[HSE06@PBE] SnSi₅ (112̄0) surface (No. 156), H-capped slab of thickness 6.0 Å: electron affinity = 3.09 eV
[RPBE] TlBiTe2 (R-3m), (10-10) surface, 6.6 Å film: electron affinity = 4.04 eV
[HSE] Sn₂Pb₃Se₂Te₃ (010) surface (No. 44), 6.3 Å thick film: electron affinity = 3.09 eV
[HSEsol] BeNaAs (112̄0) surface (No. 194), 9.6 Å thick film: electron affinity = 2.92 eV
[r²SCAN] zinc-blende SnC (F-43m), (110) surface, 7.1 Å film, hydrogen-capped: electron affinity = 2.28 eV
[HSE06@PBE] ordered Cd₀.₅Zn₀.₅Se (112̄0) surface (No. 160), 8.1 Å thick film: electron affinity = 3.73 eV
[GGA-PBEsol] reidite (ZrSiO₄), (001) facet, 5.2 Å thick film: electron affinity = 3.24 eV
[WC] AlB₂N₃ (100) surface (No. 119), 5.4 Å thick film: electron affinity = 3.79 eV
[GGA-PBE] TaYO₄ (100) surface (No. 119), 8.0 Å thick film: electron affinity = 2.98 eV
[HSE06@PBE] hexagonal Rb₃Sb (0001) surface, 11.1 Å thick film: electron affinity = 1.69 eV [expt.: Rb3Sb (cubic): electron affinity 1.2 eV (p-type photocathode)]
[HSE] LiBGeO₄ (100) surface (No. 82), 11.3 Å thick film: electron affinity = 3.11 eV
[PBE+D3(BJ)] GaIn₂P₃ (100) surface (No. 44), 4.0 Å thick film: electron affinity = 3.41 eV
[PW91] InGaAlAs3, (100) film, about 8 Å thick ({100} on the underlying tetragonal axes), with Sb for the outermost As: electron affinity = 4.00 eV
[PBE+D3(BJ)] wurtzite InAs (101̄0) surface, 3.7 Å thick film: electron affinity = 3.62 eV [expt.: InAs (F-43m): electron affinity 4.9 eV]
[HSE06@PBE] ordered Hf₀.₅Zr₀.₅O₂ (100) surface (No. 65), 13.7 Å thick film: electron affinity = 2.95 eV
[GGA-PBE] zinc-blende GaP (110) surface (No. 216), 7.8 Å thick film: electron affinity = 4.08 eV [expt.: electron affinity 3.74 eV ((110) face, photoemission ionisation energy less the band gap)]
[HSE06@PBE] CsI₃ (001) surface (No. 62), 5.0 Å thick film: electron affinity = 3.68 eV
[GGA-PBE] Hf₂SnSe₆, freestanding sheet: electron affinity = 5.53 eV
[HSE] zinc-blende ZnSe (110) surface (No. 216), 10.0 Å thick film: electron affinity = 3.35 eV [expt.: electron affinity 4.12 eV ((110) face, photoemission ionisation energy minus band gap)]
[PBE0@PBE] BiOBr, sheet: electron affinity = 4.27 eV
[GGA-PBE] alpha-quartz SiO₂ (0001) surface, 5.5 Å thick film: electron affinity = 4.66 eV [expt.: SiO2 (amorphous): electron affinity 0.9 eV (300 K, approximate)]
[PBE0@PBE] SrPbCl4, (11-20) film, about 8 Å thick ({110} on the underlying cubic axes), with Ge for the outermost Pb: electron affinity = 2.41 eV
[r²SCAN] ordered TiSe₀.₅S₁.₅, freestanding sheet: electron affinity = 5.86 eV
[rev-vdW-DF2] ordered Sn₀.₅Ge₀.₅Se (No. 11), freestanding sheet, 2 ML: electron affinity = 4.13 eV